PBEsol run on MnNi3Al4 (space group P4/mmm) finished: bulk modulus B_0 = 164 GPa
PBEsol run on GaAl3PSb3 (space group Cm) finished: hole eff. mass (directional harmonic avg.) = 0.156 m_0, Voigt–Reuss–Hill shear modulus = 32.33 GPa, E_VRH = 82.03 GPa, ν (Hill average) = 0.269, Vickers hardness (empirical model) = 4.882 GPa
AM05 run on Cu2ZnGeSe4 (space group I-4), neutral Ge vacancy, 32-atom cell, from the pure elements (remark: doubtful: it includes the strain energy of another functional's geometry) finished: energy of formation = 1.70 eV
revPBE+D3(BJ) run on vacancy-ordered double perovskite Rb2SnBr6 (space group Fm-3m), (111) surface, 19.1 Å film finished: E_vac − E_VBM = 6.30 eV
LDA run on AlN, (11-20) facet, 9.3 Å thick (remark: doubtful: it includes the strain energy of another functional's geometry) finished: γ_surf = 2.54 J m-2
PBEsol run on rhombohedral O3Sc2 (space group R-3c, rhombohedral), (0001) facet, 9.4 Å thick finished: mean NN distance = 2.018 Å, slab thickness d between the centres of the outermost atoms = 7.020 Å, minimum interatomic distance = 1.941 Å
PET-MAD-S 1.6 (machine-learned potential) run on monoclinic Ge4MoV (space group P21/m, monoclinic) finished: E_f = -0.14 eV per atom
PET-OMat-S (machine-learned potential) run on galena (PbS), (001) facet, 11.8 Å thick finished: γ_surf = 0.13 J m-2
PBEsol run on rhombohedral BaO3Ti, neutral Ti monovacancy, 35-atom supercell (remark: doubtful) finished: net spin magnetization integrated over the cell = 4 μ_B
rVV10 run on MoSTe (space group Cm), sheet, 2 layers (remark: doubtful) finished: average electron effective mass = 0.89 m_0
r2SCAN run on rock-salt NbC (space group Fm-3m), (110) surface, 6.3 Å film finished: work function Φ = 3.90 eV; vs experiment: NbC (Fm-3m): work function 3.8 eV
LDA run on orthorhombic As2Ga2InP (space group Imm2, orthorhombic) finished: computed maximum gap around the Fermi energy = 0.261 eV, computed energy of the lowest unoccupied state relative to the highest occupied state = 0.261 eV
WC run on tetragonal NbO4V (space group I41md, tetragonal), (110) facet, 4.7 Å thick finished: magnetization M = 0.33 μB/atom
HSE06@PBE run on monoclinic HfO2 (space group P21/c, monoclinic), (010) facet, 10.3 Å thick finished: computed band gap = 3.28 eV; vs experiment: bulk HfO2 (monoclinic, P21/c): band gap 6.0 eV (approximate)
PBEsol run on BiSbTe3, neutral Te monovacancy (next to 2 Bi and 1 Sb) in a sheet, pure-element reservoirs, 20-atom supercell finished: energy of formation = 1.26 eV
RPBE run on LaPd2As2 (space group I4/mmm), (100) surface, 12.7 Å film finished: work function Φ = 3.62 eV
PET-OMAD-S (machine-learned potential) run on hexagonal Se4TaW (space group P-6m2, hexagonal), I replacing Se (next to 3 W), 1 out of 16 (remark: doubtful: it includes the strain energy of another functional's geometry) finished: substitution energy E_sub = 1.29 eV
PBEsol run on N2ScY, (100)-cut slab, ~8 Å slab cut parallel to {110} of the cubic parent structure, with Ga occupying the outermost Y sites (remark: doubtful: the gap is so narrow that the bands may be crossed or inverted) finished: computed band gap = 0.10 eV
r2SCAN run on rock-salt CHf, W replacing Hf, 25% W-doped finished: density of electronic states g(E) within roughly 0.4 eV on either side of the Fermi level = 0.271 states/eV per atom
r2SCAN+D3(BJ) run on trigonal Cd2Cl6Mg (space group P-31m, trigonal), isolated sheet, 1L finished: energy of cleavage = 0.19 J m-2
HSE06@PBE run on CdI2-type GeI2, isolated sheet, 1L finished: computed direct gap E_g,dir = 3.275 eV; vs experiment: bulk GeI2 (P-3m1): band gap 2.59 eV (optical measurement)
GFN1-xTB (tight binding) run on monoclinic ordered InP0.75As0.125Sb0.125 (space group Cm, monoclinic) finished: volume per atom = 27.6 Å³ per atom
PET-OMAD-S (machine-learned potential) run on In2AsN (space group P4/mmm) finished: volume per atom = 18.0 Å³ per atom
HSE06 run on SnGeSeTe (space group R3m) finished: computed band gap = 0.33 eV